compound  space group  system  theory  volume [Å³ per atom]  experiment
dimolybdenum nitride  I41/amd  uniaxial strain ε = +2.4% along [110]  MACE-MPA-0 (machine-learned potential)  12.4  unstrained Mo2N (I41/amd): volume = 11.76 Å³/atom (diffraction)
V3Al  P63/mmc  -  GGA-PBEsol  13.6  -
C34H30N4S2  P-1  -  PET-OMat-S+D3(BJ) (machine-learned potential)  9.6  volume = 10.35 Å³/atom (293 K, diffraction)
HgPbS2  P-4m2  -  HSE06  30.6  -
CdZnS2  P-4m2  -1.6% biaxial strain in the (110) plane  PET-OMat-S (machine-learned potential)  22.7  -
HfNi4S4  I-42m  (110) in-plane biaxial strain of +0.5%  HSE06  16.5  -
ordered CdSn0.5Ge0.5Sb2  Ama2  -  MACE-MPA-0 (machine-learned potential)  34.7  -
FeGe2Lu  Cmcm  (001) in-plane biaxial strain of -1.5%  HSE06  17.1  -
orthorhombic inverse perovskite Ca3OSi  Pnma  uniaxial strain ε = -0.75% along [100]  HSE06  20.8  unstrained Ca3OSi (Pnma): volume = 20.98 Å³/atom (diffraction)
HfS3Te3Zr2  Cm  (001) in-plane biaxial strain of -2.4%  r²SCAN+D3(BJ)  26.0  -
MnRh2Y  P4/mmm  -  GGA-PBEsol  16.3  -
ZnP2  Pna21  at 5 GPa  GGA-PBEsol  18.3  ZnP2 (P43212) at ambient pressure: volume = 19.82 Å³/atom (diffraction)
carbon dioxide  R-3c  at 0.5 gigapascals  r²SCAN+D3(BJ)  13.3  CO2 (Pa-3) at ambient pressure: volume = 14.82 Å³/atom (150 K, diffraction)
CaGa4O7  C2/c  uniaxial strain ε = +1.5% along [010]  GGA-PBEsol  13.6  unstrained CaGa4O7 (C2/c): volume = 13.36 Å³/atom (diffraction)
HfZrTiN3  P21/m  -  r²SCAN  11.1  -
TaW7  P4/mmm  -  PET-OMat-S (machine-learned potential)  16.4  -